At the PBEsol level, Al2Ca2Ga(010) surface (space group C2/m, #12) (6.7 Å film) shows a density of states within about 0.2 eV of the Fermi energy of 0.480 states/eV per atom. According to PBEsol, Ge4VW (space group P4/mmm, #123) has a density of states within about 0.2 eV of the Fermi energy of 0.376 states/eV per atom. At the HISS level, La2MgY(110) surface (space group P4mm, #99) (5.2 Å film) shows a density of states within about 0.2 eV of the Fermi energy of 1.192 states/eV per atom. At the PBEsol level, the (0001) surface of Ta4Mo3 (space group R-3m) (6.5 Å film) (remark: doubtful) shows a density of states within about 0.2 eV of the Fermi energy of 1.283 states/eV per atom. According to r²SCAN, Rh4SbZn3(100) surface (space group I4/mmm, #139) (4.3 Å film) has a density of states within about 0.2 eV of the Fermi energy of 0.731 states/eV per atom. At the HISS level, the (10-10) surface of PtNi2Al3 (space group P-3m1) (10.8 Å film) shows a density of states within about 0.2 eV of the Fermi energy of 0.344 states/eV per atom. At the rMGGAC level, PdRh(11-20) surface (space group P3m1, #156) (9.5 Å film) shows a density of states within about 0.2 eV of the Fermi energy of 1.705 states/eV per atom. According to r²SCAN, the (101) surface of PdAg4Zn5 (space group P4/mmm) (9.1 Å film) has a density of states within about 0.2 eV of the Fermi energy of 0.303 states/eV per atom. At the HSE06 level, Al4RhRu3(100) surface (space group I4/mmm, #139) (6.3 Å film) (remark: doubtful) shows a density of states within about 0.2 eV of the Fermi energy of 0.320 states/eV per atom. According to rMS-RPBEl, the (11-20) surface of RuPt (space group P-6m2) (5.5 Å film) has a density of states within about 0.2 eV of the Fermi energy of 1.520 states/eV per atom. According to r²SCAN, Fe2RhTi(110) surface (space group F-43m, #216) (4.2 Å film) (remark: doubtful) has a density of states within about 0.2 eV of the Fermi energy of 0.810 states/eV per atom, an electron spin polarization in an energy window around EF of -49.75 % and a maximum atom-resolved spin moment of 3.030 Bohr magnetons. At the HSE06 level, HfMoNiTi (space group F-43m, #216) shows a density of states within about 0.2 eV of the Fermi energy of 0.376 states/eV per atom and an average vF of 4.112 10⁵ m/s. At the PBEsol level, O2V(100) surface (space group Cmcm, #63) (8.4 Å film) shows a density of states within about 0.2 eV of the Fermi energy of 0.405 states/eV per atom, an electron spin polarization in an energy window around EF of 99.89 % and a maximum atom-resolved spin moment of 1.325 Bohr magnetons. At the r²SCAN+SOC level, Pt8Ta (space group I4/mmm, #139) shows a density of states within about 0.2 eV of the Fermi energy of 0.823 states/eV per atom. According to r²SCAN, CrRu3(11-20) surface (space group P-6m2, #187) (6.7 Å film) (remark: doubtful) has a density of states within about 0.2 eV of the Fermi energy of 1.104 states/eV per atom. According to PBEsol, BaP2RhRu(100) surface (space group I-4m2, #119) (7.9 Å film) has a density of states within about 0.2 eV of the Fermi energy of 0.638 states/eV per atom. According to r²SCAN, D1a Ni4W(101) surface (11.9 Å film) has a density of states within about 0.2 eV of the Fermi energy of 0.844 states/eV per atom. At the PBEsol level, the (100) surface of BaPtPdIn2 (space group P4/nmm) (4.7 Å film) (remark: doubtful) shows a density of states within about 0.2 eV of the Fermi energy of 0.422 states/eV per atom. According to HSEsol, a slab cut parallel to the (10-10) plane of GaLa6Sn2 (about 7 Å thick (on the ordered crystal's own axes), with Sc for the outermost La) has a density of states within about 0.2 eV of the Fermi energy of 0.741 states/eV per atom. At the r²SCAN level, NiRu2Sc3Sn3(10-10) surface (space group P-62m, #189) (19.2 Å film) shows a density of states within about 0.2 eV of the Fermi energy of 0.742 states/eV per atom. At the optB88-vdW level, Ba2BiCu2S5(010) surface (space group C2/m, #12) (8.1 Å film) shows a density of states within about 0.2 eV of the Fermi energy of 0.495 states/eV per atom. According to PBEsol, alpha-Bi2Rh(001) surface (9.3 Å film) has a density of states within about 0.2 eV of the Fermi energy of 0.611 states/eV per atom. According to r²SCAN+D3(BJ), a freestanding sheet of HfS3SeTa (space group Pm, #6) (1 layer) (remark: doubtful) has a density of states within about 0.2 eV of the Fermi energy of 0.375 states/eV per atom. According to r²SCAN+SOC, GaNbZr(100) surface (space group I4/mmm, #139) (7.6 Å film) has a density of states within about 0.2 eV of the Fermi energy of 0.943 states/eV per atom. At the r²SCAN level, OPb2Ti6(10-10) surface (space group P-3m1, #164) (10.3 Å film) shows a density of states within about 0.2 eV of the Fermi energy of 1.035 states/eV per atom. At the r²SCAN level, Hf2N3Y(11-20) surface (space group P-3m1, #164) (9.7 Å film) shows a density of states within about 0.2 eV of the Fermi energy of 0.353 states/eV per atom. At the HSE06 level, MnNbRuTi(110) surface (space group P4mm, #99) (15.0 Å film) shows a density of states within about 0.2 eV of the Fermi energy of 0.351 states/eV per atom. According to PBEsol, the (10-10) surface of Sc6ZnBi2 (space group P-62m) (6.7 Å film) has a density of states within about 0.2 eV of the Fermi energy of 1.700 states/eV per atom. According to WC, tetrataenite (FeNi) has a density of states within about 0.2 eV of the Fermi energy of 0.605 states/eV per atom, an average vF of 4.720 10⁵ m/s, an electron spin polarization in an energy window around EF of -42.29 % and a maximum atom-resolved spin moment of 2.589 Bohr magnetons. Measurements on FeNi (alloy, Fm-3m) find an ordered moment of 2.6 μB (for Fe, neutron diffuse scattering). According to r²SCAN+SOC, ScGe (space group I41/amd) has a density of states within about 0.2 eV of the Fermi energy of 0.675 states/eV per atom. At the r²SCAN level, Ni6PtZn2(100) surface (space group C2/m, #12) (3.8 Å film) shows a density of states within about 0.2 eV of the Fermi energy of 0.813 states/eV per atom, an electron spin polarization in an energy window around EF of -57.07 % and a maximum atom-resolved spin moment of 0.939 Bohr magnetons. According to LDA, a slab cut parallel to the (110) plane of IrTaTi2 (about 9 Å thick, with Rh for the outermost Ir) has a density of states within about 0.2 eV of the Fermi energy of 1.020 states/eV per atom.